Compound & Symmetry & Case & Theory & Atomic volume [Å3/atom] & experimental value \\
\hline
rhombohedral ordered HgS₀.₅Se₀.₅ & R3m, No. 160 & - & MACE-MPA-0 (machine-learned potential) & 29.1 & - \\
hexagonal Sn₃NiNa₂ & P6₃/mmc, No. 194 & - & DFT-PBE & 24.6 & - \\
CsCl-type ZnMn & - & +0.8% (001) biaxial strain & RPBE & 14.5 & unstrained ZnMn (Pm-3m): volume = 14.47 Å³/atom (diffraction) \\
tetragonal GeSc₂Se₂Te₂ & I4̄m2, No. 119 & -2% (001) biaxial strain & DFT-r2SCAN & 25.3 & - \\
hexagonal PbCuAg₂ & P6̄m2, No. 187 & 4 GPa & PET-OMAD-S (machine-learned potential) & 17.9 & - \\
cubic AlRu & P2₁3, No. 198 & - & DFT (LDA) & 13.4 & AlRu (Pm-3m): volume = 13.39 Å³/atom (diffraction) \\
alpha-MnAs & P63/mmc & - & optB88-vdW & 15.8 & MnAs (Pnma): volume = 16.73 Å³/atom (diffraction) \\
tetragonal SnZrCa₂O₆ & P4/mmm, No. 123 & - & SevenNet-l3i5 (machine-learned potential) & 13.9 & - \\
monoclinic GaAlCs₂S₄ & C2, No. 5 & -2.4% (001) biaxial strain & DFT-r2SCAN & 30.1 & - \\
C54 TiSi₂ & - & - & DFT-PBE & 14.2 & volume = 14.14 Å³/atom (diffraction) \\
monoclinic Hf₄CN₃ & C2/m, No. 12 & +3% (001) biaxial strain & DFT-PBE & 12.4 & - \\
monoclinic CrTiMo₂N₄ & P2/m, No. 10 & - & PET-OMat-S (machine-learned potential) & 9.6 & - \\
hexagonal SnMgSc₂O₆ & P6̄m2, No. 187 & - & DFT-PBE & 12.4 & - \\
monoclinic Al₃Ga₃As₅Sb & Cm, No. 8 & +2% (001) biaxial strain & PBE+D3(BJ) & 24.7 & - \\
tetragonal GaRuLa₂O₆ & I4/m, No. 87 & - & MACE-MPA-0 (machine-learned potential) & 12.4 & - \\
hexagonal Al₂CuNi₃ & P6̄m2, No. 187 & - & DFT-r2SCAN & 11.6 & - \\
Nb3AsP2 & Cm & +2.25% biaxial strain in the (001) plane & DFT-PBE & 17.0 & - \\
orthorhombic ordered Hf₀.₇₅Zr₀.₂₅O₂ & Amm2, No. 38 & +1.5% (001) biaxial strain & SevenNet-0+D3(BJ) (machine-learned potential) & 11.4 & - \\
Na2HgO2 & I4/mmm & +0.8% biaxial strain in the (001) plane & PET-OMat-S (machine-learned potential) & 16.4 & unstrained Na2HgO2 (I4/mmm): volume = 15.58 Å³/atom (diffraction) \\
hexagonal InS & P6₃/mmc, No. 194 & atoms initially in the NiAs-type arrangement & r2SCAN+rVV10 & 22.1 & InS (Pnnm): volume = 23.29 Å³/atom (diffraction) \\
tetragonal SnAl₂BaO₆ & P4/mmm, No. 123 & 8 GPa & rigid-ion Morse (force field) & 10.3 & - \\
monoclinic SnHfGe₄Si₂O₁₆ & Cm, No. 8 & -3% (100) biaxial strain & DFT-r2SCAN & 9.3 & - \\
orthorhombic In₄PAs₂Sb & Amm2, No. 38 & - & optB88-vdW & 30.9 & - \\
Cd2STe & P-4m2 & - & DFT (LDA) & 28.7 & - \\